First-principles data

Compound; Space group; Method; Remark; Result; experimental value
cubic TiRuFeGe; F-43m; WC; -; volume per atom 12.8 A^3/atom; -
tetragonal CsAgSi2; P42/mmc; r2SCAN; doubtful; "average high-frequency dielectric constant 5.072; directionally averaged long-wavelength refractive index 2.252"; -
AlB2-type titanium diboride; P6/mmm; r2SCAN; -; volume per atom 8.5 A^3/atom; volume = 8.55 Å³/atom (diffraction)
monoclinic KLaSn2O6; C2/m; MACE-MPA-0 (machine-learned potential); -; compression modulus 81 GPa; -